Calculated properties

compound  space group  case  method  remark  highest spin moment of any atom [μ_B]  experimental value
CdCr2S4  I41/amd, no. 141  -  LAK  -  3.064  CdCr2S4 (normal cubic spinel, Fd-3m): ordered moment 3 μB (single crystal, for Cr, 2 K, SQUID magnetometry)
K2ReI4Cl2  I4/mmm, no. 139  -  RPBE  -  2.271  -
D019 WCo3  -  -  PBE  -  0.377  -
MnZnS2  P3m1, no. 156  (11-20)-oriented surface, 3.8 Å slab  PBEsol  not the ground state  4.146  -
KNdO2  R-3m, no. 166  -  PBE  -  2.829  -
O3-type NaCrS2  -  (11-20)-oriented surface, 7.1 Å slab  HSEsol  -  2.913  -
H12CrN4Cl2I  C2/m, no. 12  -  LDA+U  -  2.543  -
Sc9Al6CN14  C2/m, no. 12  -  PBE  doubtful: the moment doesn't fit the electron count, so bands are partly filled on this k-mesh  0.322  -